Simulation summary

GeK₂O₄Zn (I-4, no. 82) / DFT (r2SCAN) / static permittivity 8.9
Mg2HfTiO6 (R3), -0.75% uniaxial strain along [0001] / DFT (r2SCAN) / mean transverse strain 0.175 %
Cd₃PbS₄ (I-42m, no. 121) / MS1 / hole mass (harmonic mean over directions) 1.099 m_e
ordered CaMg₀.₅Zn₁.₅ (R-3m, no. 166) / BLYP / volume 23.1 Å³/atom
BaGeSnSr (Amm2, no. 38) / hybrid DFT (HSE06) (remark: without LO-TO splitting) / top optical phonon 173 cm-1
magnesium telluride (MgTe) (F-43m, no. 216), -2% biaxial strain parallel to (111) / PBEsol on HSE06 bands+SOC / electron mobility at 300 K (mean over directions) 434.9 cm²/(V s) / electron mobility at 300 K (in the strained plane, on average) 419.3 cm²/(V s) / electron mobility at 300 K (normal to the strained plane) 466.0 cm²/(V s) / hole mobility at 300 K (mean over directions) 61.24 cm²/(V s) / hole mobility at 300 K (in the strained plane, on average) 81.21 cm²/(V s) / hole mobility at 300 K (normal to the strained plane) 21.31 cm²/(V s)
Ti2GaN (R-3m), +1.5% shear strain between [1-100] and [0001] / DFT (r2SCAN) / density of states within about 0.2 eV of the Fermi level 0.406 states/eV per atom / mean Fermi velocity 3.551 10⁵ m/s / energy relative to the unstrained cell 0.930 meV/atom / shear stress 1.552 GPa
AsHMg₂ (R-3m, no. 166) / DFT-PBEsol / shear modulus (Hill average) 20.28 GPa / Young's modulus (Hill average) 52.49 GPa / elastic constant C11 84.57 GPa / elastic constant C12 19.45 GPa / elastic constant C13 21.72 GPa
Co₂MnSn₃ (Cmmm, no. 65), ε_biax = +2% in the (100) plane, all other strains zero / DFT (r2SCAN) / net moment 1.00 μB/atom
Al₂As₄Ba₂Sr (C2/m, no. 12) / DFT-PBEsol / energy of formation -0.96 eV/atom
Al3BN2As2 (P3m1) / DFT-PBEsol / bulk modulus 121 GPa
BCuHgS₄Zn (I-4, no. 82) / hybrid DFT (HSE06) / calculated band gap 1.91 eV
NaRbSb₂Zn₂ (P-3m1, no. 164) / DFT-PBEsol (remark: doubtful) / mean electronic relative permittivity 15.55 / mean lattice thermal conductivity at 300 K 1.541 W/(m K) / lattice thermal conductivity across the c axis at 300 K 2.100 W/(m K) / lattice thermal conductivity along the c axis at 300 K 0.424 W/(m K) / mean lattice thermal conductivity at 300 K with a single isotope of each element 1.554 W/(m K) / long-wavelength refractive index (mean over directions) 3.943
La₂TeTl (Cmcm, no. 63) / hybrid DFT (HSE06) / energy of formation -1.20 eV/atom
fcc Ca (Fm-3m) / DFT-PBEsol / phonon-limited resistivity at 300 K 10.4 μΩ cm; vs experiment: resistivity = 3.45 μΩ cm (298 K)
iodine(III) chloride (ICl₃) (P-1, no. 2) / r²SCAN+D3(BJ) / volume 30.2 Å³/atom; vs experiment: volume = 29.24 Å³/atom (123 K, diffraction)
K₄PdPtS₄ (Cm, no. 8) / r²SCAN+D3(BJ)-ATM / mean electron mass 0.96 m_e
Cl₄MoOTl (C2, no. 5), ε_biax = +1.5% in the (100) plane, all other strains zero / DFT (r2SCAN) / net moment 0.14 μB/atom
NaSrScF6 (P312) / DFT (r2SCAN) (remark: doubtful: two programs disagree under PBEsol; without LO-TO splitting) / top optical phonon 506 cm-1
ordered YP₀.₂₅Sb₀.₇₅ (Cmmm, no. 65) / PET-OMat-S (machine-learned potential) / bulk modulus 63 GPa
LaNi₄Zn (Cmmm, no. 65) / hybrid DFT (HSE06) / density of states within about 0.2 eV of the Fermi level 0.392 states/eV per atom / shear modulus (Hill average) 53.76 GPa / Young's modulus (Hill average) 141.2 GPa / Poisson's ratio (Hill average) 0.313 / longitudinal speed of sound in a polycrystal 4.872 km/s / transverse speed of sound in a polycrystal 2.541 km/s
AgHfZr (P4/nmm, no. 129) / HSE03 / density of states within about 0.2 eV of the Fermi level 0.729 states/eV per atom
Al₅PdY (P4/mmm, no. 123), in the YNiAl₅ lattice / DFT (r2SCAN) / phonon-limited resistivity at 300 K 9.4 μΩ cm
B₂CaGeO₆ (R-3, no. 148) / hybrid DFT (HSE06) / lowest optical phonon at the zone centre (negative if imaginary) 185.9 cm⁻¹